Calculated properties

- Si7Ge (P-43m), Sb substituting for Ge, 1 in 4: SevenNet-0 (machine-learned potential) substitutional energy 0.4 eV
- InCrO3 (indium chromium oxide) (R3c): DFT-PBEsol maximum site-projected spin moment 2.798 Bohr magnetons [experiment: InCrO3 (Pnma): ordered moment 2.5 μB (for Cr, 1.5 K, neutron powder diffraction)]
- ordered Ga0.5Al0.5As(11-20) surface (P3m1), 10.0 Å film: HSEsol electron affinity 3.8 eV
- Co2NiRuSi8 (cobalt nickel ruthenium silicide) (P4/mmm): DFT-PBEsol (remark: doubtful: it includes the strain energy of another functional's geometry) heat of formation -0.5 eV/atom
- AsCl2CsSr2 (P-6m2), neutral strontium on the cesium site, 24-atom cell: DFT-PBEsol average outward displacement of the defect's nearest neighbors -0.360 Å, maximum host-atom displacement 0.365 Å
- Ag4In2SnSb (silver indium tin antimonide) (Pmm2), neutral antimony on the tin site, 32-atom cell: DFT-PBE average outward displacement of the defect's nearest neighbors -0.006 Å, maximum host-atom displacement 0.109 Å
- As2Ga2InSb(11-20) surface (P3m1), 6.4 Å film: DFT-PBE electron affinity 4.5 eV
- HInO2 (Pmn21): PBEsol0 computed widest band gap in the vicinity of the Fermi level 3.911 eV, computed gap between the highest occupied and lowest unoccupied levels 3.911 eV [experiment: optical gap 3.7 eV (at an unstated temperature, by diffuse reflectance, on a powder)]
- CN3Zr6 (R3), sulfur-on-nitrogen substitution (site 1 of 3), 1 in 9: DFT-PBE electronic DOS in a window of about ±0.4 eV centered on the Fermi energy 0.531 states/eV per atom
- H-BLaO3(010) surface, 7.7 Å film: PBE0@PBE (remark: doubtful) computed E_gap 6.9 eV
- N2OTi2 (Cc): DFT-r2SCAN heat of formation -2.1 eV/atom
- InAlO3 (indium aluminum oxide) (R3c), neutral hydrogen interstitial, 40-atom cell, from the pure elements: DFT-PBE E_form 1.9 eV